DFT results

Q: What does DFT (PBEsol) give for monoclinic Mg$_{4}$ZnCdS$_{6}$ (C2/m)?
A: The lowest optical phonon at the zone centre (negative if imaginary) is 70.79 cm⁻¹, the mean electronic relative permittivity is 6.608 and the long-wavelength refractive index (mean over directions) is 2.571.

Q: What does DFT (r2SCAN) give for trigonal LaPtAsO$_{6}$ (P312)?
A: The lowest optical phonon at the zone centre (negative if imaginary) is 117.2 cm⁻¹, the mean electronic relative permittivity is 4.655, the long-wavelength refractive index (mean over directions) is 2.158 and the birefringence (extraordinary less ordinary index) is -0.235.

Q: What does hybrid DFT (HSE06) give for Nb2PtAl3 (Cmmm) (+2% biaxial strain in the (001) plane)?
A: The lowest optical phonon at the zone centre (negative if imaginary) is 51.87 cm⁻¹.

Task: estimate the DFT (PBEsol) result for tetragonal Sc$_{2}$AgIn (P4/mmm) (at 1 GPa).
Answer: lowest optical phonon at the zone centre (negative if imaginary) 95.75 cm⁻¹

Task: estimate the DFT (r2SCAN) result for Sb2B3P4As (R3m).
Answer: lowest optical phonon at the zone centre (negative if imaginary) -27.48 cm⁻¹

Q: What does DFT (PBEsol) give for Mn2Fe2PdNi (P2/m) (remark: doubtful)?
A: The lowest optical phonon at the zone centre (negative if imaginary) is 103.4 cm⁻¹.

Task: estimate the DFT (PBEsol) result for rhombohedral Au$_{3}$InSnBi (R3).
Answer: lowest optical phonon at the zone centre (negative if imaginary) 33.73 cm⁻¹

Q: What does DFT (PBEsol) give for monoclinic PbSb$_{2}$O$_{6}$ (C2/m)?
A: The lowest optical phonon at the zone centre (negative if imaginary) is 44.96 cm⁻¹, the mean electronic relative permittivity is 4.795 and the long-wavelength refractive index (mean over directions) is 2.190.
As measured, PbSb2O6 (P-31m) has a refractive index of 2.092 (at 589 nm, in the basal plane, immersion in Cargille liquids).

Q: What does DFT (PBEsol) give for trigonal Ni$_{2}$In$_{2}$Sb (P-3m1)?
A: The lowest optical phonon at the zone centre (negative if imaginary) is 86.09 cm⁻¹.

Q: What does EAM (force field) give for Ta2Co (I4/mcm)?
A: The lowest optical phonon at the zone centre (negative if imaginary) is 68.14 cm⁻¹.

Task: estimate the SevenNet-l3i5 (machine-learned potential) result for Ba3MoO6 (C2/m).
Answer: lowest optical phonon at the zone centre (negative if imaginary) 62.54 cm⁻¹

Q: What does DFT (PBEsol) give for rhombohedral KNa$_{2}$Au$_{3}$SbP (R3m) (-1.6% biaxial strain in the (0001) plane)?
A: The lowest optical phonon at the zone centre (negative if imaginary) is 42.54 cm⁻¹.